- K2Co2O5 [R32, #155]: r²SCAN+U E_f -1.21 eV atom⁻¹
- ZnCr2S4 [Imma, #74]: DFT (r2SCAN) (remark: the magnetic order is undecided) magnetization M 0.86 μB per atom; vs measured: ZnCr2S4 (Fd-3m): saturation moment per atom = 0.8571 μB (single crystal, in a saturating field, 1.5 K, pulsed-field magnetisation)
- PtC2O2Cl2 [P-1, #2]: r²SCAN+D4 ρ_calc 3.75 g/cm³, energy relative to competing phases 98 meV per atom
- Ba2Sr2P2Te [R-3m]: r²SCAN+rVV10 magnetization M 0.00 μB per atom